ordered W0.5Mo0.5Se1.5Te0.5 (#31)
functional: HSE06@PBE
calculated minimum direct band gap: 1.339 eV

InSb, slab cut parallel to the (110) plane, thickness ≈ 11 Å
functional: PBE
calculated minimum direct band gap: 0.726 eV

Al3P2As (Imm2), (010) surface, 11.7 Å film
functional: HSE06@PBE
calculated minimum direct band gap: 2.326 eV

ordered HgSe0.5Te0.5(11-20) surface (#156), thickness t = 4.6 Å
functional: PBE
calculated minimum direct band gap: 1.490 eV

ordered In0.5Ga0.25Al0.25N(11-20) surface (#156), thickness t = 8.4 Å
functional: LDA
calculated minimum direct band gap: 0.779 eV

GeSb2Te4 (R3m)
functional: HSE06
calculated minimum direct band gap: 0.407 eV

BiSbSe2Te (#160), two-dimensional (2D) nanosheet, 1-layer slab
functional: HSE06
calculated minimum direct band gap: 1.581 eV
measured: bulk BiSbSe2Te (tetradymite solid solution, R-3m): band gap 0.3 eV (77 K, scanning tunneling spectroscopy)

ordered Ge0.5Si0.5O2 (#109)
functional: HSE06@PBE
calculated minimum direct band gap: 4.857 eV

rhombohedral BN
functional: vdW-DF2
calculated minimum direct band gap: 4.711 eV
measured: BN (hexagonal (layered), P63/mmc): smallest direct gap 6.42 eV (film, 300 K, photocurrent excitation spectroscopy)

HfZr2Se6 (R-3), sheet, 1 layer
functional: PBE0@PBE
calculated minimum direct band gap: 2.873 eV

α-MgH2(001) surface, thickness t = 9.0 Å
functional: PBE+D3
calculated minimum direct band gap: 4.284 eV

Sb2Te3 (#166), two-dimensional (2D) nanosheet, 1-layer slab
functional: LDA
calculated minimum direct band gap: 0.941 eV